Computed values

hexagonal UPt2Sn in P6_3/mmc, +2.4% equibiaxial strain in (0001) by PET-OMat-S (machine-learned potential) (remark: doubtful: it relaxed to a cell whose proportions differ from the given one's by over 8%) → energy relative to the unstrained cell 7.902 meV/atom, mean in-plane stress, positive in tension 2.012 GPa
cubic Co4N in Pm-3m, P = 16 GPa by r²SCAN (remark: doubtful: two programs disagree under PBEsol) → reflectance at 589 nm 55.96 %, extinction coefficient at 589 nm 3.230, extinction coefficient at 193 nm 1.964
rhombohedral Na4CdAs2 in R-3m, -1.2% equibiaxial strain in (0001) by evGW0@r2SCAN → calculated smallest direct gap 1.550 eV
monoclinic Ca3Hg2As4 in C2/m by SOGGA → formation energy -0.72 eV/atom
tetragonal MoFeIr2 in P4/mmm by r²SCAN → elastic constant C13 233.1 GPa, elastic constant C33 554.4 GPa, elastic constant C44 241.7 GPa, Poisson's ratio (Hill average) 0.245, longitudinal speed of sound in a polycrystal 6.135 km/s, transverse speed of sound in a polycrystal 3.567 km/s
scheelite-type CaMoO4, sheared by +6.75% between the [110] and [001] axes by evGW0@r2SCAN → calculated smallest direct gap 6.079 eV; vs expt.: unstrained CaMoO4 (I41/a): band gap = 3.87 eV (powder, optical band gap)
cubic YSi3 in Pm-3m by GAM → volume 14.7 Å³/atom
monoclinic C4H9NO4S in Pc by r2SCAN+D3(BJ) → mean electron effective mass 2.45 m_e
tetragonal Nb2Mo5 in I4/mmm by PBEsol → density of states within about 0.2 eV of the Fermi level 0.535 states/eV per atom, shear modulus (Hill average) 109.8 GPa, Young's modulus (Hill average) 287.7 GPa, elastic constant C11 452.5 GPa, elastic constant C12 154.0 GPa, elastic constant C13 153.1 GPa
La3CuHfS7 in P63 by HSE06 (remark: doubtful: it relaxed to a cell whose proportions differ from the given one's by over 8%) → calculated band gap 3.01 eV
monoclinic InGaS2Se in Cm by PBEsol → lowest optical phonon at the zone centre (negative if imaginary) 28.13 cm⁻¹
tetragonal MgSn3O4 in I4mm by r²SCAN → mean electron effective mass 0.33 m_e
kesterite CdCu2GeSe4 by SOGGA (remark: doubtful: it includes the strain energy of another functional's geometry) → formation energy -0.26 eV/atom
monoclinic NiAl2S4 in C2/m by MGGAC → largest spin moment on one atom 1.450 μB
β-tetrathiafulvalene (C6H4S4) by HSE06+D3(BJ) (remark: doubtful: the cell isn't fully relaxed) → mean electron effective mass 2.33 m_e
tetragonal PdCu2Si in I4/mmm by PET-OMat-S (machine-learned potential) (remark: without LO-TO splitting) → highest zone-center phonon frequency 227 cm-1
Li4MgP2 in R-3m by r²SCAN → density 1.428 g/cm³, mean distance to the nearest neighbour 2.468 Å, lattice constant a 4.356 Å, lattice constant c 24.20 Å, mean distance from the Mg site to its 2 nearest neighbours 2.371 Å
AuTlI4 in C2/m by LDA → volume 36.0 Å³/atom
Y2Ru3Cu in R-3m by PBEsol → density of states within about 0.2 eV of the Fermi level 1.035 states/eV per atom
cubic Na9NTe3 in Pm-3m by PET-MAD-S 1.6 (machine-learned potential) → volume 25.4 Å³/atom
Mo in Fd-3m by HSE06 → calculated band gap 0.00 eV; vs expt.: Mo (phase not stated): band gap = 0 eV (a metal, no gap)
cubic Ba2MnTaO6 in Fm-3m, same cell size and shape as Ba2YbTaO6 by PBEsol → net magnetic moment 0.40 μB/atom
cubic LaO2 in Fm-3m by PBEsol → density of states within about 0.2 eV of the Fermi level 1.787 states/eV per atom, mean Fermi velocity 1.738 10⁵ m/s
tetragonal WFeIr6 in P4/mmm by vdW-DF-cx → calculated band gap 0.00 eV